- SiSSe, 2D sheet: HSEsol (remark: doubtful) ionization potential 6.54 eV
- SrAl2TiO6 (space group R32), at 1.5 GPa: PBE0 calculated min. direct gap 3.997 eV
- Zn2HfSnO6 (space group R3), -2% biaxial strain in the (0001) plane: GGA-PBEsol (remark: doubtful) mean in-plane normal stress in the tension-positive convention -6.853 GPa
- Al3P2As (space group P3m1), -3.6% uniaxial strain along [0001]: GGA-PBE static dielectric constant 10.7
- tungsten molybdenum sulfide WMoS₄, 2D sheet: DFT-LDA ionization potential 6.04 eV
- indium gallium telluride InGaTe₂ (space group #187): PET-OMAD-S+D3(BJ) (machine-learned potential) mean atomic volume 30.3 Å3/atom
- iridium platinum oxide IrPtO₄ (space group #65), uniaxial [100] strain of +2%: GGA-PBE mean density of states in a window of roughly ±0.2 eV centred on E_F 0.731 states/eV per atom, E_strained − E_unstrained 4.682 meV per atom, uniaxial tensile stress (negative in compression) 6.660 GPa
- Ruddlesden-Popper Sr2ZrO4 (space group I4/mmm), -4.5% biaxial strain in the (001) plane: r2SCAN meta-GGA a 3.937 Å, cell length c 13.16 Å, ρ_calc 5.378 g/cc, mean nearest-neighbour (NN) spacing 2.159 Å, shortest Zr–X distance (X in the first shell) 1.969 Å, largest Zr–ligand distance in the first coordination shell 2.162 Å
- lead titanium tin oxide Pb₂TiSnO₆ (space group #99): rVV10 calculated min. direct gap 2.321 eV
- SiP (silicon monophosphide), 2D sheet: LAK ionization potential 6.07 eV
- cubic monostrontium ruthenate: MACE-MPA-0 (machine-learned potential) energy difference ΔE with respect to the I4/mcm phase 29.07 meV per atom
- Ni2CuSn (space group Ama2), -2.4% biaxial strain in the (001) plane: GGA-PBEsol mean atomic volume 12.6 Å3/atom [expt.: unstrained Ni2CuSn (Fm-3m): volume 13.05 Å³/atom (diffraction)]
- Ge₂STe (space group #8), uniaxial [100] strain of -1.2%: GGA-PBEsol calculated min. direct gap 0.343 eV
- GdIr9Ge2 (space group I41/amd): PBE+U a 10.60 Å, cell length c 6.911 Å
- scandium gallium nitride ScGaN₂ (space group #123), ε_biax = +1% in the (100) plane, all other strains zero: GGA-PBE mean nearest-neighbour (NN) spacing 2.214 Å, shortest N–X distance (X in the first shell) 2.214 Å, largest N–ligand distance in the first coordination shell 2.244 Å
- WN (tungsten mononitride) (space group #216): GGA-PBE ρ_calc 12.92 g/cc, mean nearest-neighbour (NN) spacing 2.021 Å, a 4.668 Å, minimum distance from W to any other atom 2.021 Å [expt.: WN (phase not stated): density 15940 kg/m³]